1. Hg2Ti5O12 [C2]: DFT (PBE) magnetization M 0.0 μB/atom
2. Fe2HfBr10 [C2/m]: r²SCAN+rVV10 magnetization M 0.0 μB/atom
3. SrMn3O4 [Pm-3n]: r²SCAN+U magnetization M 0.0 μB/atom
4. Ba2CaAl3Si3 [P63/mcm]: DFT (r2SCAN) magnetization M 0.0 μB/atom
5. K2Y4Cu4Se9 [C2/m]: r²SCAN+rVV10 magnetization M 0.0 μB/atom
6. LuOCl [C2/m]: DFT (r2SCAN) magnetization M 0.0 μB/atom
7. KCuSn3 [I4mm]: DFT (PBE) magnetization M 0.0 μB/atom
8. Ca3Co2O6 [C2/c]: r²SCAN+U (remark: the magnetic order is undecided) magnetization M 0.4 μB/atom; vs lab value: Ca3Co2O6 (Ca3Co2O6-type chain structure, R-3c): saturation moment per atom 0.4364 μB (magnetization)
9. MgSO4 [Pnma]: DFT (r2SCAN) magnetization M 0.0 μB/atom
10. Rb2LaLuO4 [P-3m1]: r²SCAN+rVV10 magnetization M 0.0 μB/atom
11. Li2MgGeS4 [Pmn21]: DFT (r2SCAN) magnetization M 0.0 μB/atom
12. OsGa3 [P42/mnm]: DFT (r2SCAN) magnetization M 0.0 μB/atom
13. TlPdF3 [Pm-3m]: hybrid DFT (HSE06) magnetization M 0.0 μB/atom
14. FePO4 [I-43d]: r²SCAN+U magnetization M 0.0 μB/atom
15. K6Fe2Ge5As7 [Cm]: DFT (r2SCAN) magnetization M 0.0 μB/atom
16. Mn3TeO6 [R-3]: r²SCAN+rVV10 magnetization M 0.0 μB/atom